Computed values

Formula	Space group	System	observed	Theory	Remark	Result
tetragonal O4 Ta1 V1	I41md	biaxially strained by -1% in the (001) plane	-	LDA	-	net magnetization 0.3 μB per atom
orthorhombic ordered In0.5Al0.5Sb	Pmn21	-	-	SevenNet-l3i5 (machine-learned potential)	-	V/N 33 Å³/atom
Cr2HF	P-4m2	-	-	MACE-MPA-0 (machine-learned potential)	not the ground state; doubtful: it relaxed to a cell whose proportions differ from the given one's by over 8%	V/N 18 Å³/atom
tetragonal Mg1 O4 Y2	I4/mmm	at 4 gigapascals	-	PET-OMat-S (machine-learned potential)	-	V/N 12 Å³/atom
Ni2In3	P-3m1	-2% biaxial strain in the (0001) plane	-	PET-OMat-S (machine-learned potential)	-	strain energy per atom 8.205 meV per atom; mean in-plane stress σ∥ (positive = tensile) -3.690 GPa
hexagonal In1 N1 Zr2	P63/mmc	-	-	PBEsol	-	theoretical bandgap 0.0 eV
monoclinic Al3 As5 Ga3 Sb1	Cm	biaxially strained by -1% in the (001) plane	-	r2SCAN	-	cell length a 20.93 Å; b 4.031 Å; unit cell dimension c 7.068 Å; theoretical density 4.637 g cm⁻³; average distance from each atom to its closest neighbor 2.455 Å; shortest center-to-vertex distance in the Sb coordination polyhedron 2.572 Å
monoclinic Cs2 Cu1 Na1 O2	C2/m	-	-	PBEsol	doubtful	hole effective mass (harmonic mean over directions) 4.526 m_0
rhombohedral Al2 La1 O6 Y1	R32	-	-	LDA	-	electron effective mass m* 1.25 m_0
B2 LiAg	-	-	volume 15.90 Å³/atom (diffraction)	PW91	-	V/N 16 Å³/atom
orthorhombic Co1 Fe1 Si4	Imma	-	-	revPBE	-	theoretical bandgap 0.0 eV
rhombohedral Ag1 Mn4 O8	R-3m	uniaxially strained by +1.6% along [11-20]	-	PBEsol	-	mean transverse strain ε_trans -0.468 %